HSEsol predicts that orthorhombic PtRb2BrCl3 (No. 38) has a cell volume per atom of 33 Å^3/atom. DFT (PBE) gives cubic Ru4Cu3CaO12 (No. 204) a cell volume per atom of 10 Å^3/atom. In the lab, it shows a volume of 10.25 Å³/atom (diffraction). r2SCAN meta-GGA gives monoclinic ScTl3F6 (No. 15) (spin-restricted) a cell volume per atom of 19 Å^3/atom. r2SCAN meta-GGA predicts that trigonal LaB7C (No. 164) has a cell volume per atom of 9 Å^3/atom.